DFT results

When AlWO4 (C2/m) is measured, the volume is 9.78 Å³/atom (diffraction). At the r2SCAN+U level, AlWO4 (space group P21/c) shows an atomic volume of 10.1 A^3/atom.